Computed values

When TiSi3C4 (P3m1) (at a pressure of 7.5 GPa) is calculated with r²SCAN, the volume is 10.6 Å³/atom. When MgV4AlC2 (P-6m2) is calculated with vdW-DF-C09, the volume is 12.4 Å³/atom. When InGa2AlAs4 (P-42m) is calculated with optB88-vdW, the volume is 25.3 Å³/atom. We ran r²SCAN on Mg3ZnSn2O8 (P-3m1) and found that its volume is 12.0 Å³/atom. When wurtzite zinc monoxide (P63mc) (-1% equibiaxial strain in (10-10)) is calculated with r²SCAN, the volume is 11.7 Å³/atom. In experiments on unstrained ZnO (P63mc), the volume is 11.90 Å³/atom (293 K, diffraction). When HfMoGe (Pnma) ([010] axis strained uniaxially by +1.5%) is calculated with r2SCAN+D3(BJ), the volume is 16.9 Å³/atom. We ran MACE-MPA-0 (machine-learned potential) on La2MnO4 (I4/mmm) (remark: doubtful: it relaxed to a cell whose proportions differ from the given one's by over 8%) and found that its volume is 15.3 Å³/atom. We ran DFT-LDA on aluminium diboride (AlB2) (P6/mmm) ([0001] axis strained uniaxially by +0.5%) and found that its volume is 8.3 Å³/atom. When Na2O (Fm-3m) is calculated with DFT-LDA, the volume is 13.3 Å³/atom. Experiment gives it a volume of 14.25 Å³/atom (diffraction). When V7Rh (Im-3m) is calculated with DFT-LDA, the volume is 12.5 Å³/atom. When InGa2Al3Sb6 (P3m1) is calculated with GGA-PBEsol, the volume is 29.8 Å³/atom. We ran PET-MAD-S 1.6 (machine-learned potential) on AcSBr (P4/nmm) ([001] axis strained uniaxially by -1.2%) and found that its volume is 31.2 Å³/atom. We ran GGA-PBEsol on Mn2AlB2 MAB phase (Cmmm) and found that its volume is 8.8 Å³/atom. Measurements on it find a volume of 9.35 Å³/atom (diffraction). When strontium dioxide (SrO2) (C2/c) is calculated with GGA-PBEsol, the volume is 14.7 Å³/atom. When SrO2 (I4/mmm) is measured, the volume is 13.76 Å³/atom (diffraction). We ran r²SCAN on ruthenium monoaluminide (RuAl) (Cmme) and found that its volume is 13.7 Å³/atom. In the lab, RuAl (Pm-3m) shows a volume of 13.39 Å³/atom (diffraction). We ran GGA-PBEsol on VZn3 (P63/mmc) and found that its volume is 13.4 Å³/atom. In experiments on VZn3 (Pm-3m), the volume is 14.24 Å³/atom (diffraction). We ran r²SCAN on BaScPdCd (R3m) and found that its volume is 29.6 Å³/atom. When In6PAs4Sb (P3m1) is calculated with r²SCAN, the volume is 29.1 Å³/atom. When NaScO2 (R3m) is calculated with vdW-DF2, the volume is 12.7 Å³/atom. Experimentally, NaScO2 (R-3m) has a volume of 11.77 Å³/atom (diffraction). We ran r2SCAN+D3(BJ)-ATM on Ti6PdPt (Pm-3) and found that its volume is 15.8 Å³/atom. When La3InS6 (R3) is calculated with SCAN+rVV10, the volume is 27.2 Å³/atom. Measurements on La3InS6 (P21212) find a volume of 24.05 Å³/atom (diffraction). We ran PET-MAD-S 1.6 (machine-learned potential) on TiSi2C3 (P63mc) ([0001] axis strained uniaxially by +3%) and found that its volume is 11.5 Å³/atom. We ran DFT-LDA on CaHgO2 (R-3m) and found that its volume is 16.3 Å³/atom. When InGa2PSb2 (Cm) is calculated with PET-MAD-S 1.6 (machine-learned potential), the volume is 27.5 Å³/atom.